DFT results

compound & symmetry & case & method & remark & result & measured \\
\hline
Cd₅ZnSSe₅ & R3 & - & PET-OMAD-S (machine-learned potential) & - & volume 26.5 Å³ per atom & - \\
Ca₃GaO & Pm-3m & - & TPSS & - & formation energy per atom -1.41 eV per atom & - \\
ordered HgS₀.₂₅Se₀.₂₅Te₀.₅ & I-42m & -2.4% uniaxial deformation along [110] & PBEsol0+SOC & - & strain energy 3.011 meV per atom; σ_uniaxial (tensile > 0) -1.285 GPa & - \\
SrCaNCl & R-3m & - & evGW@r²SCAN & - & calculated smallest direct gap 3.941 eV & - \\
TiGeO₄ & I-4m2 & - & HISS & - & lowest optical phonon frequency at Γ (imaginary shown as negative) 205.8 cm⁻¹ & - \\
BaSbAsO₆ & P312 & external pressure of 4 GPa & HSE06 & without LO-TO splitting & highest Γ-point phonon frequency 735 cm⁻¹ & - \\
HfMo2N2 & Immm & - & PBEsol & without LO-TO splitting & highest Γ-point phonon frequency 597 cm⁻¹ & - \\
Mg₂HgI₆ & C2/m & - & rVV10 & - & calculated VBM–CBM gap 1.19 eV & - \\
layered perovskite distrontium titanate & - & (110) in-plane biaxial strain of +0.5% & PBEsol & without LO-TO splitting & highest Γ-point phonon frequency 550 cm⁻¹ & unstrained Sr2TiO4 (I4/mmm): highest zone-centre phonon = 578 cm⁻¹ (powder, Raman) \\
ordered Cs₀.₅Rb₀.₅KAuSb & Pm & (001) in-plane biaxial strain of -1.5% & r2SCAN & doubtful & mean high-frequency relative permittivity 6.591; polarization-averaged long-wavelength refractive index 2.567 & - \\
Ga₂Se₂Te & R-3m & (0001) in-plane biaxial strain of +1% & rVV10 & - & lowest optical phonon frequency at Γ (imaginary shown as negative) -53.07 cm⁻¹ & - \\
GdCuMnGe₂ & I-4m2 & - & HSE06 & without LO-TO splitting & highest Γ-point phonon frequency 254 cm⁻¹ & - \\
W₂MoB₂ & P4/mbm & - & LAK & - & formation energy per atom -0.28 eV per atom & - \\
Mg₃Zr₂Ru & P4/mmm & - & r2SCAN & - & volume 20.7 Å³ per atom & - \\
ordered AlSb₀.₆As₀.₄ & Cm & - & HSE06 & - & calculated smallest direct gap 2.017 eV; hole effective mass m_h* harmonically averaged over directions 0.231 m_0 & - \\
AgIn₂NiBiSb & C2 & external pressure of 8 GPa & HSE06 & - & N(E) within ~0.2 eV of E_F 0.388 states/eV per atom & - \\
RhGa & Pm-3m & lattice parameters set to CoGa values & r2SCAN & - & avg. NN distance r_NN 2.463 Å; average distance from the Rh site to its 8 nearest neighbors 2.463 Å & - \\
ordered Sc₀.₂In₀.₆Ga₀.₂N & R3m & (0001) in-plane biaxial strain of -0.75% & r2SCAN & - & volume 14.4 Å³ per atom & - \\
Cd4Hg2S3TeSe2 & Cm & -1.2% biaxial strain in the (001) plane & HISS & - & calculated VBM–CBM gap 1.02 eV & - \\
PdPt₅Ag₂ & Immm & +1.6% uniaxial deformation along [001] & EAM (force field) & - & volume 15.1 Å³ per atom & - \\
SrEuPt₂Ge₆ & Amm2 & - & PBEsol+U & - & net magnetic moment μ 0.70 μB/atom & - \\
Hf₂V₂N₃ & Imm2 & - & r²SCAN+SOC & - & volume 11.5 Å³ per atom & - \\
K₂HgSnSSe₃ & Cm & - & PBEsol & doubtful & mean high-frequency relative permittivity 6.034; polarization-averaged long-wavelength refractive index 2.456 & - \\
CsBaBr3 & R-3c & on the lattice of CsPbBr3 & HSE06 & - & highest Gamma-point phonon wavenumber of the calculated cell 168.9 cm⁻¹ & - \\
Pd₄AuSn & C2/m & +0.75% uniaxial deformation along [001] & HSEsol & - & volume 15.6 Å³ per atom & - \\
Co₂SnGe₂ & P-3m1 & - & SCAN & - & volume 14.9 Å³ per atom & - \\
VMo3Cu4Al4 & I4mm & at 4 GPa & PBEsol & without LO-TO splitting & highest Γ-point phonon frequency 330 cm⁻¹ & - \\
β-tungsten monoboride & Cmcm & +2.4% uniaxial deformation along [010] & PET-OMat-S (machine-learned potential) & without LO-TO splitting & highest Γ-point phonon frequency 656 cm⁻¹ & - \\
NaICl₂ & C2/c & (001) in-plane biaxial strain of +2% & HSE06 & - & a 15.44 Å; b-axis lattice constant 4.395 Å; c 8.127 Å; D_calc 2.790 g/cm^3; avg. NN distance r_NN 2.620 Å; minimum first-shell distance around Na 2.800 Å & - \\
Hg₃Mg₃Se₅Te & P3m1 & - & MACE-MPA-0 (machine-learned potential) & - & G_Hill 14.25 GPa; E_Hill 38.10 GPa; elastic constant C11 59.01 GPa; elastic constant C12 33.36 GPa; elastic constant C13 25.34 GPa; elastic constant C33 64.07 GPa & - \\
ordered Cd₀.₂Hg₀.₂Zn₀.₆Se & Imm2 & - & PET-OMAD-S (machine-learned potential) & - & volume 24.7 Å³ per atom & - \\
rhombohedral moly disulfide & - & +2% axial strain along [1-100] at fixed cross-section & HSE06+D3 & - & calculated VBM–CBM gap 1.40 eV & - \\